First-principles data

Na2CdS2 [Ibam], (211) surface; r2SCAN+rVV10; surface energy 0.47 J/m2
beta-Cu2V2O7 [C2/c], (011) surface; r²SCAN; surface energy 0.55 J/m2
Ca12V7ReO32 [P1]; r²SCAN; energy of formation -3.00 eV/atom
tetragonal BaGa3Sn [I4mm]; r²SCAN; net moment 0.00 μB/atom
monoclinic Ag2GeMgO4 [Pc]; HSE; net moment 0.00 μB/atom
(110) O4SiZn2-II surface; r²SCAN; ionization energy 7.91 eV
monoclinic KLaO3Pd [C2/m]; r2SCAN, of the electrons alone, at long wavelengths; birefringence 0.539; refractive index 2.269
hexagonal Ru7Ta [P-6m2], O in an interstitial position (O_i); BEEF-vdW; binding energy of one added O atom -0.04 eV; volume that one added O atom takes up 11.4 Å³; change of the cell's net moment with one O atom added 0.00 μB
monoclinic AlCu2GaS2Se2 [C2]; TASK; computed excess of the least direct gap over the band gap in TASK 0.00 eV
(112) tetragonal BeIn2N4Si surface [I-4]; r²SCAN (remark: may be polar); surface energy 2.10 J/m2
monoclinic In2S2Se [Cc]; r²SCAN; volume 27.4 Å³/atom
wurtzite CdTe [P63mc]; r2SCAN+rVV10; flatness of the equilibrium shape 1; mean surface energy of the equilibrium shape 0.395 J/m²
monoclinic GaTe; HSE; computed band gap 1.44 eV; vs experiment: band gap 1.65 eV (micro-photoluminescence)
2H-MoS2; HSE; computed band gap 1.44 eV
orthorhombic Ag2F7ScZn [Imm2]; HSE; computed band gap 3.97 eV
monoclinic Al4O8Si [C2/m]; a fit to the RPA's screening (on r2SCAN's bands); inverse range of the screening 1.47 Å⁻¹
monoclinic Ba2F4MoO3 [Cc]; DD-r2SCANH with spin-orbit coupling; computed band gap 6.33 eV
monoclinic Cd3O8Ta2 [C2/c]; r²SCAN; energy of a vacancy of O in a face 3.72 eV
BaCaO2 [Pnma]; HSE; computed least direct gap 4.27 eV; computed band gap with spin-orbit coupling 4.26 eV
(0001) hexagonal Al3Ba5In2Sn surface [P-6m2]; RPBE; adsorption energy of C by RPBE 3.61 eV
tetragonal Al2IrMn [P4/mmm]; r²SCAN; density 9.21 g/cm³; energy above competing phases 91 meV/atom; cohesive energy 5.04 eV/atom; states at Fermi level 0.34 per eV per atom
tetragonal CaCu6Ge2 [P4/mmm]; r2SCAN+rVV10; shear modulus 48 GPa; Young's modulus 125 GPa
LaPt4Zn6 [P-6m2]; RPBE; adsorption energy of Cl less that of OH by RPBE -0.68 eV
tetragonal AlCu2GaS4 [I-4]; r2SCAN+rVV10; volume 18.3 Å³/atom